| Formula | Space group | Method | Volume [Å³ per atom] | experimental value |
|---|---|---|---|---|
| LiBiAs2O7 | C2, No. 5 | r2SCAN | 13.3 | - |
| K2GeF4 | Cmcm, No. 63 | r2SCAN | 18.7 | - |
| Cu2Au4Zn5 | P2/m, No. 10 | r2SCAN | 15.3 | - |
| K2Pu3O8(TeO3)2 | P-1 | r2SCAN+U | 16.9 | - |
| Mg2Ti | P-3m1, No. 164 | r2SCAN | 20.4 | - |
| Sc6Pt5Zn | Immm, No. 71 | r2SCAN | 17.8 | - |
| Nb12IrAl3 | Pmmm, No. 47 | r2SCAN | 17.3 | - |
| AcAg2Zn3 | P6/mmm, No. 191 | r2SCAN | 20.2 | - |
| C4H20MnN2O10S2 | P-1, No. 2 | r2SCAN+U+rVV10 | 8.4 | volume = 8.71 Å³/atom (296 K, diffraction) |
| Sc4Zr2Sn3N3 | C2/c, No. 15 | r2SCAN | 17.1 | - |
| Ce2PH2I | P-3m1, No. 164 | r2SCAN | 20.8 | - |
| NaLiSnO3 | C2/m, No. 12 | r2SCAN | 11.0 | - |
| Y2SnSe4 | Cmcm, No. 63 | r2SCAN+rVV10 | 27.3 | - |
| ZnNi2O3(O2) | Pmmn | r2SCAN+U+rVV10 | 13.8 | - |
| MgRhZn2 | I4/mmm, No. 139 | r2SCAN | 14.2 | - |
| C15H15Cl5Cu5N3S3 | Cm, No. 8 | r2SCAN+rVV10 | 12.0 | volume = 12.72 Å³/atom (298 K, diffraction) |
| Sr2BiGaO6 | P21/c, No. 14 | r2SCAN | 13.0 | - |
| Ta3NbMo4 | P4/mmm, No. 123 | r2SCAN | 16.6 | - |
| Rb2ZnSbH | P21/m, No. 11 | r2SCAN+rVV10 | 31.4 | - |
| SnGeAs2 | Ima2, No. 46 | r2SCAN | 22.8 | - |
| SrCuP2 | Fmm2, No. 42 | r2SCAN | 19.9 | - |
| Sr2MnIrO6 | I4/m | r2SCAN+U | 12.2 | - |
| Y2NiAl6Si4 | R-3m | r2SCAN | 18.8 | - |
| Zr2S3 | R-3, No. 148 | r2SCAN | 21.1 | - |
| Pt5In2S6 | P21/c, No. 14 | r2SCAN | 20.7 | - |
| Pt4AuP | C2/c, No. 15 | r2SCAN | 16.2 | - |
| Hf3AsP2 | P63/mmc, No. 194 | r2SCAN | 18.4 | - |
| Cs2PbCdF6 | Fm-3m, No. 225 | r2SCAN | 20.1 | - |
| Ba2FeO4 | I4/mmm, No. 139 | r2SCAN+U | 15.1 | - |
| CaSn3 | Pm-3m | r2SCAN | 26.6 | volume = 26.49 Å³/atom (diffraction) |
| SrCaPdAu | Amm2 | r2SCAN | 26.3 | - |
| Zr2Co3Ge2 | R3m, No. 160 | r2SCAN | 14.9 | - |